Simulation summary

Within PBE, monoclinic Ag7CuNi4Sn4 in Pm (+1% biaxial strain in the (010) plane) is found to have a longest Ag bond length in the first coordination shell of 3.224 Å and an out-of-plane strain ε⊥ for the (010) orientation of -1.040 %.

Within TASK, CdCl2-type NiCl2 (+1% biaxial strain in the (0001) plane) is found to have a largest atomic spin magnetic moment of 1.636 μB. In experiments on unstrained NiCl2 (R-3m), the ordered moment is 2.11 μB (for Ni).

HfSnO4 in Cmmm (-2.25% biaxial strain in the (001) plane) was studied in PBEsol, where its lowest zone-center optical phonon frequency (negative if imaginary) equals 81.56 cm-1 and its mean electronic dielectric constant ε∞ equals 4.508.

Within PBEsol, CoAg3 in Cmmm is found to have an E_f of 0.30 eV per atom.

Al2PAs in P3m1 (-2% biaxial strain in the (0001) plane) was studied in r²SCAN, where its strain-induced change in total energy equals 10.47 meV atom⁻¹ and its ⟨σ∥⟩ (tension positive) equals -3.977 GPa.

Within PBE, NaAu3O2 in P-3m1 is found to have a crystal density of 8.059 g/cm^3, an avg. NN distance rNN of 2.310 Å, a unit-cell edge length a of 6.083 Å, a c-axis lattice parameter of 4.153 Å and an average nearest-neighbor distance at the 18-coordinate Na site of 3.676 Å.

Ge5HfN8 in F-43m was studied in PBE, where its volume per atom equals 10.9 Å^3/atom.

tetragonal ordered HgS0.5Se0.5 in P-4m2 (-0.5% uniaxial strain along [001]) was studied in r²SCAN (remark: without LO-TO splitting), where its highest Γ-point phonon frequency equals 223 cm-1.

monoclinic Ge3Bi2Se3Te3 in C2/m was studied in SevenNet-0 (machine-learned potential), where its lowest zone-center optical phonon frequency (negative if imaginary) equals -123.7 cm-1.

Within r2SCAN+D3(BJ), trigonal ordered TlGaS0.25Se1.75 in P3m1 is found to have a volume per atom of 27.2 Å^3/atom.

Within WC, orthorhombic Cr3Hf2ZrN6 in Amm2 is found to have a mean density of states in a window of roughly ±0.4 eV centred on EF of 0.312 states/eV per atom, a spin polarization ratio near the Fermi energy of 6.46 % and a largest atomic spin magnetic moment of 2.658 μB.

Pt3Cd3Ga2 in Pmm2 was studied in PET-OMAD-S (machine-learned potential), where its E_f equals -0.20 eV per atom.